Computed values

Sn₃Ge₅S₄Se₄, two-dimensional (2D) nanosheet, +1% equibiaxial in-plane strain
functional: DFT (PBEsol)
mean nearest-neighbour distance: 2.513 Å
vertical distance between the top and bottom atoms: 8.135 Å
distance from sulfur to the closest atom in its first coordination shell: 2.385 Å
longest S bond length in the first coordination shell: 2.702 Å

FeCo2Pd in Pmmm
functional: DFT (PBE)
remark: doubtful: it includes the strain energy of another functional's geometry
ΔHf: 0.07 eV atom⁻¹

H2NiO2 in P-3m1, started as C2/m
functional: rev-vdW-DF2
elastic stiffness constant C44: 36.06 GPa
maximum local spin moment: 1.587 Bohr magnetons
energy per atom referenced to the P3̄m1 structure: -0.02 meV per atom
Poisson's ratio (Voigt–Reuss–Hill average): 0.239
observed: ordered moment = 2 μB (beta, brucite type, powder, for Ni, neutron diffraction)

trigonal Cd₄S₂SeTe in P3m1, P3m1 site ordering, fraction of unlike pairs = 10%
functional: r²SCAN+D3(BJ)
remark: doubtful: it includes the strain energy of another functional's geometry
ΔHf: -0.69 eV atom⁻¹

trigonal MgCoO₂ in P3m1
functional: PET-OMat-S (machine-learned potential)
remark: not the ground state
B0: 120 GPa

CoSb2Te4, sheet, -0.75% biaxial strain in its plane
functional: DFT (PBE)
WF: 4.06 eV

trigonal GaAl₂As₃ in P3m1
functional: DFT (PBEsol)
remark: doubtful
total (electronic + ionic) dielectric constant: 12.8

monoclinic RuIrCo₂ in C2/m, uniaxially strained by -1.6% along [010]
functional: DFT (PBE)
a: 8.514 Å
unit-cell edge length b: 2.596 Å
c-axis lattice parameter: 4.601 Å
crystal density: 13.63 g/cm3
mean nearest-neighbour distance: 2.580 Å
distance from cobalt to the closest atom in its first coordination shell: 2.576 Å

1T-platinum diselenide in P3̄m1
functional: PBE+D3(BJ)
density of states N(E) averaged over approximately EF ± 0.2 eV: 0.238 states/eV per atom
Drude plasma energy ħω_p averaged over directions: 2.932 eV
ħω_p,ab: 3.077 eV
c-axis unscreened plasma energy: 2.617 eV
ρ × λ (directional average): 28.10 10⁻¹⁶ Ω m²
resistivity–mean free path product in the basal plane: 26.64 10⁻¹⁶ Ω m²
observed: plasma energy = 1.09 eV (in the basal plane, 10 K, Drude-Lorentz fit to infrared conductivity), plasma energy = 1.09 eV (in the basal plane, at 10 K, from infrared reflectivity, on a single crystal)

RbZr2PCl6 in P4/mmm
functional: DFT (PBEsol)
density of states N(E) averaged over approximately EF ± 0.2 eV: 1.223 states/eV per atom

tetragonal PtAu in P4/mmm, under biaxial strain of +1% in the (110) plane
functional: EAM (force field)
remark: without LO-TO splitting
highest phonon wavenumber at q = 0 (without LO–TO splitting): 138 cm^-1

tetragonal FePtCo₆ in P4/mmm, [001]–[100] shear strain: +1.8%
functional: EAM (force field)
strain energy Es: 1.154 meV per atom
τ_shear: 1.786 GPa